Calculated properties

Within DFT-r2SCAN, Sr2GaSbO6 (I4/m) is found to have a r2SCAN-calculated ε_inf of 3.99.

Within DFT-r2SCAN, HfAuGa (P-6m2) is found to have a modulus of rigidity of 71 GPa and an elastic modulus (E) of 182 GPa.

Within PBEsol+DMFT at 600 K with a fixed double counting, paramagnetic, Ni4Al (I4/m, tetragonal) is found to have a band gap of the paramagnetic state from DMFT of 0.0 eV, an effective mass enhancement from dynamical mean-field theory of 1.63, a DMFT Sommerfeld coefficient per mole of formula units of 17.7 mJ/(mol K²), a largest equal-time local moment ⟨m_z²⟩^(1/2) from dynamical mean-field theory (DMFT) of 1.00 Bohr magnetons and a maximum single-axis long-lived local moment of the paramagnetic phase from DMFT of 0.15 Bohr magnetons.

Within r²SCAN+U, KMo2(P2O7)2 (P-1, triclinic) is found to have a ρ_calc of 3.39 g/cm³ and a formation energy ΔE_cp relative to the most competing phases of -3 meV/atom.

chalcopyrite MgSnAs2 (pair: Mg Sn) was studied in PET-MAD scaled to r²SCAN, in a cluster expansion on structures that the potential relaxed and DFT didn't, where its order–disorder temperature T_OD from a cluster expansion fitted to ML-potential energies and scaled to DFT equals 1450 K, its temperature of complete disorder from a cluster expansion fitted to a machine-learned potential and scaled to DFT equals 1490 K, its proportion of anti-site defects at 1000 K (MLIP-based CE, DFT-scaled) equals 0.0 % and its ordering energy from an MLIP-based cluster expansion, scaled to DFT equals 84 meV/atom.

Pu3Al (Pm-3m) was studied in DFT-r2SCAN, where its bulk elastic modulus equals 60 GPa.

Within DFT-r2SCAN, Al5C3N (P63/mmc) is found to have a calculated VBM–CBM gap of 1.84 eV. Experimentally, Al5C3N (alloy, P63/mmc) has a band gap of 2.2 eV.

Within DFT-r2SCAN, a (110) slab of ordered AlAs0.75P0.25 (P-43m, cubic) is found to have a surface energy of 0.90 J m⁻².